Q: What does DFT-PBEsol give for neutral interstitial Al in Ag3Al4 intermetallic (No. 146) (cell size N_atoms = 28)?
A: The density of states within about 0.4 eV of the Fermi level is 0.325 states/eV per atom.

Q: What does hybrid DFT (HSE06) give for UPTe (No. 139)?
A: The density of states within about 0.2 eV of the Fermi level is 0.255 states/eV per atom, the spin polarisation near the Fermi level is 13.03 % and the largest spin moment on one atom is 1.938 μB.
When it is measured, the ordered moment is 1.44 μB (for U, at liquid helium temperature, by neutron diffraction).

Task: estimate the DFT-PBEsol result for Fe at the Ru position in TaMoRu3Pt3 intermetallic (No. 187) (1/9 substitution).
Answer: substitution energy 0.33 eV

Q: What does DFT (LDA) give for a neutral Bi vacancy in BiAs3 (R-3m) (32-atom cell, As-rich) (remark: doubtful: it includes the strain energy of another functional's geometry)?
A: The formation energy is 1.82 eV.